First-principles data

Compound, Symmetry, Case, Method, Result, experiment
monoclinic Rb₄RuO₄, "C2/m, #12", -, HSEsol, calculated electronic band gap 1.87 eV, -
rhombohedral Ba₃NiO₄, "R3̄c, #167", "+1% equibiaxial strain in (0001), other strain components zero", DFT (r2SCAN), maximum local spin moment 1.312 μ_B, -
rhombohedral Mg₃Al₂O₆, "R3m, #160", -, HSEsol, calculated minimum direct band gap 5.506 eV; harmonic average of the effective mass of holes over crystal directions 2.685 mₑ, -
Ca2PdH4, I4/mmm, -, DFT (LDA), average electron effective mass 0.20 mₑ, -
monoclinic KLiMnO₂, "C2/m, #12", spin-paired calculation, DFT-PBEsol, average volume per atom 12.6 Å³/atom, -
orthorhombic MnCoSi, Pnma, -1% uniaxial strain along [010], DFT (r2SCAN), average volume per atom 12.0 Å³/atom, unstrained MnCoSi (Pnma): volume = 12.27 Å³/atom (diffraction)
monoclinic Mg₆S₃SeTe₂, "Cm, #8", -, PET-OMat-S (machine-learned potential), incompressibility 43 GPa, -
tetragonal HfNb₅MoN₇, "I4mm, #107", -, DFT (r2SCAN), E_f -1.20 eV atom⁻¹, -
triclinic C₃₄H₂₀F₄O₂, "P1̄, #2", at a pressure of 6 GPa, PET-MAD-S 1.6+D3(BJ) (machine-learned potential), lowest Γ-point phonon frequency excluding acoustic modes (imaginary reported as negative) 77.02 cm^-1, -
Sc2In3Ga2N7, I4mm, -, DFT-PBEsol, mean density of states in a window of roughly ±0.4 eV centred on E_F 0.082 states/eV per atom, -
hexagonal V₂AlN, "P6₃/mmc, #194", -, DFT-PBEsol, lowest Γ-point phonon frequency excluding acoustic modes (imaginary reported as negative) 105.1 cm^-1, -
MoPtAgAl, F-43m, -, DFT (r2SCAN), average volume per atom 15.7 Å³/atom, -